Calculated properties

Q: What does r2SCAN give for rhombohedral Sc<sub>3</sub>Ir<sub>4</sub>In (space group No. 166)?
A: The formation energy per atom is -0.93 eV/atom.

Q: What does r2SCAN+U give for monoclinic ZrV<sub>3</sub>O<sub>9</sub> (space group No. 5)?
A: The modulus of elasticity in shear is 37 GPa and the Young modulus is 96 GPa.

Task: estimate the HSE06 result for LaNiCl (space group R-3m).
Answer: calculated smallest valence-to-conduction band separation at the same k-point 0.68 eV and calculated band gap in the presence of spin-orbit coupling 0.52 eV

Q: What does r2SCAN+U give for Li4Ti9O20 (space group I41/a)?
A: The calculated band gap E<sub>g</sub> is 3.76 eV.

When SrCeN2 (R-3m) is measured, the volume is 17.00 Å³/atom (diffraction).
Q: What does r2SCAN give for rhombohedral SrCeN<sub>2</sub> (space group No. 166)?
A: The mean atomic volume is 17.1 A^3/atom.

Task: estimate the r2SCAN result for Fe5Pt3 (space group Cmmm).
Answer: maximum local magnetic moment 3.22 μB, saturation magnetic polarisation J<sub>s</sub> 1.77 T, absolute value of the spin polarization at E<sub>F</sub> 54 % and ferromagnetic stabilization energy relative to the lowest competing magnetic order 91 meV per magnetic atom

Task: estimate the HSE06 result for monoclinic Rb<sub>2</sub>NaAlO<sub>3</sub> (space group No. 12).
Answer: calculated smallest valence-to-conduction band separation at the same k-point 4.38 eV

Q: What does HSE06 give for hexagonal LaCd<sub>3</sub>As<sub>3</sub> (space group No. 194)?
A: The calculated band gap E<sub>g</sub> is 0.93 eV.